Computed values

Compound  Symmetry  Case  lab value  Functional  Result
3R-CaSi2  R-3m  -2.4% uniaxial strain along [1-100]  -  DFT (PBE)  near-Fermi-level density of states (DOS, window half-width ≈ 0.2 eV) 0.226 states/eV per atom; mean Fermi speed 4.110 10⁵ m/s; isotropically averaged Drude plasma energy 2.484 eV; direction-averaged resistivity scaling figure of merit (ρ_0λ) 41.04 10⁻¹⁶ Ω m²
AuIn2  Fm-3m, cubic  (001) biaxial strain, ε = -0.8%  -  PBE+D3  near-Fermi-level density of states (DOS, window half-width ≈ 0.2 eV) 0.348 states/eV per atom; mean Fermi speed 11.51 10⁵ m/s; E_strained − E_unstrained 0.388 meV atom⁻¹; average in-plane stress (σ_xx + σ_yy)/2 (tensile > 0) -0.446 GPa
ω-Ti  -  -  Ti (P63/mmc): plasma energy = 2.52 eV (Drude fit by eye to infrared optical constants)  DFT (PBEsol)  near-Fermi-level density of states (DOS, window half-width ≈ 0.2 eV) 0.948 states/eV per atom; mean Fermi speed 2.320 10⁵ m/s; isotropically averaged Drude plasma energy 3.254 eV; in-plane Drude plasma frequency 3.244 eV; ħω_p,c 3.272 eV; direction-averaged resistivity scaling figure of merit (ρ_0λ) 13.93 10⁻¹⁶ Ω m²
D022 TaAl3  I4/mmm, tetragonal  -  -  DFT (PBE)  near-Fermi-level density of states (DOS, window half-width ≈ 0.2 eV) 0.165 states/eV per atom; mean Fermi speed 3.448 10⁵ m/s
CuAl  P63/mmc, hexagonal  at the lattice parameters of AgAl  -  DFT (PBEsol)  near-Fermi-level density of states (DOS, window half-width ≈ 0.2 eV) 0.370 states/eV per atom; mean Fermi speed 7.732 10⁵ m/s; C11 45.10 GPa; C12 51.65 GPa; C13 18.46 GPa; C33 93.05 GPa
NbTiCN  P3m1, trigonal  at the lattice parameters of NbWCN  -  DFT (PBEsol)  near-Fermi-level density of states (DOS, window half-width ≈ 0.2 eV) 0.758 states/eV per atom; mean Fermi speed 2.469 10⁵ m/s; isotropically averaged Drude plasma energy 3.693 eV; in-plane Drude plasma frequency 4.022 eV; ħω_p,c 2.928 eV; direction-averaged resistivity scaling figure of merit (ρ_0λ) 10.30 10⁻¹⁶ Ω m²
B1 HfC  -  external pressure of 16 GPa  -  DFT (PBE)  near-Fermi-level density of states (DOS, window half-width ≈ 0.2 eV) 0.140 states/eV per atom
ZrW3Al2C2  P3m1  -  -  DFT (PBEsol)  near-Fermi-level density of states (DOS, window half-width ≈ 0.2 eV) 0.385 states/eV per atom; G_VRH 121.1 GPa; polycrystalline Young's modulus (Hill) 301.9 GPa; C11 336.1 GPa; C12 98.18 GPa; C13 147.9 GPa
CaNi2P2  I4/mmm, tetragonal  -  -  DFT (LDA)  near-Fermi-level density of states (DOS, window half-width ≈ 0.2 eV) 0.406 states/eV per atom
RuCuAl2  P4/mmm, tetragonal  -  -  PW91  near-Fermi-level density of states (DOS, window half-width ≈ 0.2 eV) 0.308 states/eV per atom; mean Fermi speed 6.463 10⁵ m/s
W  Im-3m  -  -  PBE+SOC  near-Fermi-level density of states (DOS, window half-width ≈ 0.2 eV) 0.429 states/eV per atom; mean Fermi speed 7.954 10⁵ m/s
fluorite-type PtAl2  -  -  -  DFT (PBEsol)  near-Fermi-level density of states (DOS, window half-width ≈ 0.2 eV) 0.388 states/eV per atom; mean Fermi speed 10.03 10⁵ m/s; G_VRH 41.67 GPa; polycrystalline Young's modulus (Hill) 113.7 GPa; C11 186.6 GPa; C12 116.8 GPa
beta′-MgAg  -  external pressure of 5 GPa  -  PBE+D4  near-Fermi-level density of states (DOS, window half-width ≈ 0.2 eV) 0.277 states/eV per atom; mean Fermi speed 12.98 10⁵ m/s; isotropically averaged Drude plasma energy 8.660 eV; direction-averaged resistivity scaling figure of merit (ρ_0λ) 8.903 10⁻¹⁶ Ω m²
TaCo2Al  P4/mmm, tetragonal  -  -  DFT (PBEsol)  near-Fermi-level density of states (DOS, window half-width ≈ 0.2 eV) 0.693 states/eV per atom; mean Fermi speed 3.819 10⁵ m/s; G_VRH 100.8 GPa; polycrystalline Young's modulus (Hill) 261.9 GPa; C11 338.3 GPa; C12 153.2 GPa
SrB2  P6/mmm, hexagonal  -  -  DFT (PBE)  near-Fermi-level density of states (DOS, window half-width ≈ 0.2 eV) 0.507 states/eV per atom; mean Fermi speed 3.950 10⁵ m/s
TiAgAl2  I-4m2  -  -  DFT (PBE)  near-Fermi-level density of states (DOS, window half-width ≈ 0.2 eV) 0.785 states/eV per atom; mean Fermi speed 3.752 10⁵ m/s
ScP  Fm-3m, cubic  at the lattice parameters of ScAs  -  DFT (r2SCAN)  near-Fermi-level density of states (DOS, window half-width ≈ 0.2 eV) 0.097 states/eV per atom; G_VRH 57.62 GPa; polycrystalline Young's modulus (Hill) 136.6 GPa; C11 153.2 GPa; C12 32.07 GPa; C44 55.73 GPa
CrB-type CaSi  -  (001) biaxial strain, ε = +1.6%  -  PBE+D3  near-Fermi-level density of states (DOS, window half-width ≈ 0.2 eV) 0.434 states/eV per atom; mean Fermi speed 4.005 10⁵ m/s; E_strained − E_unstrained 4.455 meV atom⁻¹; average in-plane stress (σ_xx + σ_yy)/2 (tensile > 0) 1.846 GPa
hcp Ru  P63/mmc, hexagonal  -  -  PBE+SOC  near-Fermi-level density of states (DOS, window half-width ≈ 0.2 eV) 0.784 states/eV per atom; mean Fermi speed 7.010 10⁵ m/s
MoH2  Fm-3m, cubic  -  -  DFT (r2SCAN)  near-Fermi-level density of states (DOS, window half-width ≈ 0.2 eV) 0.389 states/eV per atom; mean Fermi speed 5.901 10⁵ m/s; G_VRH 97.52 GPa; polycrystalline Young's modulus (Hill) 254.8 GPa; isotropically averaged Drude plasma energy 7.335 eV; direction-averaged resistivity scaling figure of merit (ρ_0λ) 5.804 10⁻¹⁶ Ω m²
rutile RhO2  -  (110) biaxial strain, ε = -1.5%  -  DFT (PBEsol)  near-Fermi-level density of states (DOS, window half-width ≈ 0.2 eV) 0.574 states/eV per atom; isotropically averaged Drude plasma energy 3.759 eV; direction-averaged resistivity scaling figure of merit (ρ_0λ) 11.12 10⁻¹⁶ Ω m²; E_strained − E_unstrained 9.745 meV atom⁻¹; average in-plane stress (σ_xx + σ_yy)/2 (tensile > 0) -10.48 GPa
cubic ZrN  -  (001) biaxial strain, ε = +1.2%  ZrN (Fm-3m): plasma energy = 8.08 eV (film, Drude-Lorentz fit to a published dielectric function), plasma energy = 7.35 eV (film, 295 K, Drude-Lorentz fit to published optical spectra), plasma energy = 8.07 eV (film, 295 K, Drude-Lorentz fit to published optical spectra)  DFT (PBE)  near-Fermi-level density of states (DOS, window half-width ≈ 0.2 eV) 0.343 states/eV per atom; mean Fermi speed 9.875 10⁵ m/s; isotropically averaged Drude plasma energy 8.547 eV; in-plane Drude plasma frequency 8.477 eV; ħω_p,c 8.685 eV; direction-averaged resistivity scaling figure of merit (ρ_0λ) 6.869 10⁻¹⁶ Ω m²
Cu  Fm-3m, cubic  (001)-plane biaxial strain: -2.4%, cell clamped out of plane  unstrained Cu (Fm-3m): plasma energy = 9.3 eV (optical constants), plasma energy = 9.3 eV (bulk), plasma energy = 8.7 eV (Drude fit with constant interband permittivity)  vdW-DF-cx  near-Fermi-level density of states (DOS, window half-width ≈ 0.2 eV) 0.278 states/eV per atom; mean Fermi speed 11.47 10⁵ m/s; isotropically averaged Drude plasma energy 9.486 eV; in-plane Drude plasma frequency 9.480 eV; ħω_p,c 9.499 eV; direction-averaged resistivity scaling figure of merit (ρ_0λ) 6.323 10⁻¹⁶ Ω m²
NiSi2  Fm-3m, cubic  -2.25% [001] uniaxial strain, lateral dimensions fixed  unstrained NiSi2 (Fm-3m): plasma energy = 4.6 eV (Drude fit to optical constants); unstrained NiSi2 (Fm-3m): plasma energy = 4.6 eV  DFT (r2SCAN)  near-Fermi-level density of states (DOS, window half-width ≈ 0.2 eV) 0.265 states/eV per atom; mean Fermi speed 6.527 10⁵ m/s; isotropically averaged Drude plasma energy 5.297 eV; in-plane Drude plasma frequency 5.380 eV; ħω_p,c 5.128 eV; direction-averaged resistivity scaling figure of merit (ρ_0λ) 14.12 10⁻¹⁶ Ω m²